DFT results

Compound & Space group & System & Functional & Calculated E$_{gap}$ [eV] & experiment \\
\hline
rutile ZnF2 & P42/mnm & - & DFT-r2SCAN & 4.4 & band gap 7.0 eV \\
Cu$_{3}$O$_{4}$ & Fd-3m, cubic & - & AM05 & 0.0 & - \\
SiMoN$_{2}$F$_{4}$ & Amm2, orthorhombic & - & HSE06@PBE & 3.8 & - \\
Hg$_{2}$ZnTe$_{3}$ & C2, monoclinic & uniaxial [001] strain of -0.5% & PBE0@PBE & 1.4 & - \\
NbMn$_{2}$Al & Fm-3m, cubic & (001) in-plane biaxial strain of +0.5% & DFT-PBEsol & 0.0 & - \\
zinc-blende InP & F-43m & - & DFT-PBEsol & 0.6 & band gap 1.34 eV (298 K) \\
Y$_{2}$Sc$_{3}$Ga$_{2}$N$_{7}$ & Imm2, orthorhombic & - & DFT-PBE & 0.8 & - \\
Pb$_{2}$ZrTiO$_{6}$ & I4/m, tetragonal & (001) in-plane biaxial strain of +3% & DFT-HSE06 & 3.4 & - \\
Hf2ZrTaSi4 & Pmm2 & - & RPBE & 0.0 & - \\
HgCdSeTe & P3m1, trigonal & - & DFT (LDA) & 0.0 & - \\
mohite (Cu$_{2}$SnS$_{3}$) & - & [010] axis strained by -3.6%, remaining dimensions unchanged & revPBE & 0.0 & - \\
Li2CuCl3 & P-3m1 & at 9 GPa & PBEsol0 & 5.9 & - \\
MgGeN2 & P3m1 & - & GW (G0W0 from PBE) & 1.0 & MgGeN2 (Pna21): band gap 4.28 eV (film, optical transmittance) \\
Zr$_{4}$N$_{4}$SO & Cm, monoclinic & - & DFT-HSE06 & 3.1 & - \\
KH$_{2}$PO$_{3}$Te & Cm, monoclinic & uniaxial [010] strain of +2.4% & HSE06@PBE & 4.1 & - \\
PdNi3 & P4/mmm & - & revPBE & 0.0 & - \\